DFT results

Pb$_3$SSe$_2$ in P$\bar{3}$m1 was studied in HSE, where its calculated smallest direct gap equals 0.797 eV.
Within PET-OMat-S (machine-learned potential), Al$_4$Cu$_2$PtIr in Cmm2 is found to have an energy of formation of -0.6 eV/atom.
TlLiS in P3m1 was studied in r2SCAN+D4, where its static permittivity equals 14.
Within N12-SX, InNaRb$_2$Cl$_4$ in P2/m is found to have a calculated smallest direct gap of 4.132 eV.
Zn$_3$V in Pm$\bar{3}$m was studied in PBEsol+DMFT, where its largest lasting moment of a d shell in the paramagnet equals 0.742 μB, its largest instantaneous moment of a d shell equals 2.195 μB and its mass enhancement of the quasiparticles equals 1.719.
MgAs$_2$S$_6$ in C2/m was studied in MACE-MPA-0 (machine-learned potential) (remark: without LO-TO splitting), where its top optical phonon equals 359 cm-1.
Within GGA-PBEsol, ThCr2Si2-type Co$_2$LaP$_2$ in I4/mmm (under an applied pressure of 2 GPa) is found to have a density of states within about 0.2 eV of the Fermi level of 0.762 states/eV per atom, a spin polarisation near the Fermi level of 33.18 % and a largest spin moment on one atom of 0.289 μB. Measurements on Co2LaP2 (tetragonal, I4/mmm) at ambient pressure find an ordered moment of 0.4 μB (for Co).
Cu$_2$SiO$_4$ in I$\bar{4}$2d ((001) plane strained biaxially by +0.8%) was studied in r2SCAN+D4, where its volume equals 11 Å³/atom.